Formula & Space group & measured & Method & Volume [Å³ per atom] \\
\hline
AlNSCl$_3$ & C2/m & - & HSE06+D3 & 24.9 \\
K$_2$O & P$\bar{6}$2m & K2O (Fm-3m): volume 22.22 Å³/atom (diffraction) & r2SCAN & 19.5 \\